ZnCr2O4 (I41/amd): theory against experiment

### Lattice constant c
| source | value | notes |
|---|---|---|
| experiment | 8.309 Å | 5.4 K, synchrotron X-ray powder diffraction |
| experiment | 8.317 Å | 6.9 K, synchrotron X-ray powder diffraction |
| DFT-PBE | 8.303 Å | calculated |
| DFT-PBEsol | 8.156 Å | calculated |
| PBE+U | 8.444 Å | calculated |
| DFT-r2SCAN | 8.251 Å | calculated |

### Lattice constant a
| source | value | notes |
|---|---|---|
| experiment | 5.888 Å | 5.4 K, synchrotron X-ray powder diffraction |
| experiment | 5.889 Å | 6.9 K, synchrotron X-ray powder diffraction |
| DFT-r2SCAN | 5.904 Å | calculated |
| DFT-PBE | 5.967 Å | calculated |
| DFT-PBEsol | 5.894 Å | calculated |
| PBE+U | 6.002 Å | calculated |